Computed values

Formula  Space group  Case  experiment  Theory  Remark  Result
monoclinic TeAsBr  No. 12  -  -  r2SCAN+D3(BJ)  -  harmonic mean of the directional hole effective masses 0.639 mₑ
orthorhombic ordered Zn₀.₇₅Hg₀.₂₅Se  No. 25  -  -  PBEsol  doubtful  harmonic mean of the directional hole effective masses 0.139 mₑ
cubic CaTiPb₂O₆  No. 216  -  -  r2SCAN  doubtful  harmonic mean of the directional hole effective masses 1.383 mₑ
C16H11N3  P-1  -  -  rVV10  -  harmonic mean of the directional hole effective masses 2.416 mₑ
rhombohedral carbon disulfide  No. 167  -  -  rev-vdW-DF2  -  harmonic mean of the directional hole effective masses 1.930 mₑ
trigonal MgAl₂SiO₆  No. 164  -  -  rev-vdW-DF2  -  harmonic mean of the directional hole effective masses 1.269 mₑ; 50th-percentile optical transition energy 11.30 eV
monoclinic Cd₃Be₂STe₄  No. 8  -  -  HISS  doubtful  harmonic mean of the directional hole effective masses 0.338 mₑ
O3-lithium chromium oxide  -  +1.6% uniaxial strain parallel to [0001]  unstrained LiCrO2 (R-3m): ordered moment 2.68 μB (for Cr, neutron diffraction)  PBEsol+U  not the ground state  harmonic mean of the directional hole effective masses 2.917 mₑ; maximum local spin moment 2.519 Bohr magnetons; strain energy 1.259 meV per atom; uniaxial stress (+ tensile, − compressive) 2.907 GPa
monoclinic CaSnCl₄  No. 12  -  -  HSE06  doubtful  harmonic mean of the directional hole effective masses 1.079 mₑ
orthorhombic Zn₂PN₃  No. 36  ε = +2.4% along [100], all other strain components zero  -  r2SCAN  -  harmonic mean of the directional hole effective masses 0.860 mₑ; strain energy 6.166 meV per atom; uniaxial stress (+ tensile, − compressive) 8.018 GPa
rhombohedral manganese hexafluorozirconate  No. 148  -  -  HSE06  doubtful  harmonic mean of the directional hole effective masses 1.643 mₑ; maximum local spin moment 4.667 Bohr magnetons
Sn4GeTe5  I4  +1% biaxial strain in the (001) plane  -  r2SCAN  -  harmonic mean of the directional hole effective masses 0.122 mₑ; strain energy 2.202 meV per atom; avg. in-plane stress (+ = tension) 1.171 GPa
monoclinic ordered WS₀.₇₅Se₁.₂₅  No. 6  biaxially strained by +0.8% in the (001) plane  -  MS2  -  harmonic mean of the directional hole effective masses 0.752 mₑ
tetragonal cadmium diarsenide  No. 98  (100)-plane biaxial strain: +1.6%, cell clamped out of plane  unstrained CdAs2 (tetragonal, I4122): hole mass 0.346 m_e (single crystal, transverse, cyclotron resonance)  r2SCAN  doubtful  harmonic mean of the directional hole effective masses 0.210 mₑ
cubic NaPbRhH₆  No. 216  -  -  BEEF-vdW  doubtful  harmonic mean of the directional hole effective masses 1.280 mₑ
orthorhombic ordered MgS₀.₂₅Se₀.₇₅  No. 38  biaxially strained by +2.4% in the (001) plane  -  GLLB-SC  -  harmonic mean of the directional hole effective masses 0.732 mₑ
Ga3Al2P4As  R3m  on the lattice of In3Al2P4As  -  LAK  -  harmonic mean of the directional hole effective masses 0.246 mₑ
CaMg3Ge8O20  Pm  -  -  PBEsol  doubtful  harmonic mean of the directional hole effective masses 2.572 mₑ
SrNb2S6  P-31m  -  -  PBEsol  -  harmonic mean of the directional hole effective masses 0.499 mₑ; elastic stiffness c11 86.55 GPa; elastic stiffness c12 60.16 GPa; elastic stiffness c13 28.93 GPa; elastic stiffness c33 31.11 GPa
H3GaNF3  Aem2  +2.25% biaxial strain in the (010) plane  -  WC  doubtful  harmonic mean of the directional hole effective masses 3.140 mₑ
tetragonal germanium disulfide  No. 122  biaxially strained by +2% in the (100) plane  -  r2SCAN  doubtful  harmonic mean of the directional hole effective masses 1.357 mₑ
tetragonal Pb₄ZnSeTe₄  No. 139  -  -  LDA  -  harmonic mean of the directional hole effective masses 0.183 mₑ
monoclinic GeH₃BCl₅NSi  No. 11  at 1 GPa  -  r2SCAN+D3(BJ)  -  harmonic mean of the directional hole effective masses 2.260 mₑ
monoclinic Ca₂ScAgS₄  No. 10  +1.2% uniaxial strain parallel to [100]  -  GLLB-SC  -  harmonic mean of the directional hole effective masses 0.674 mₑ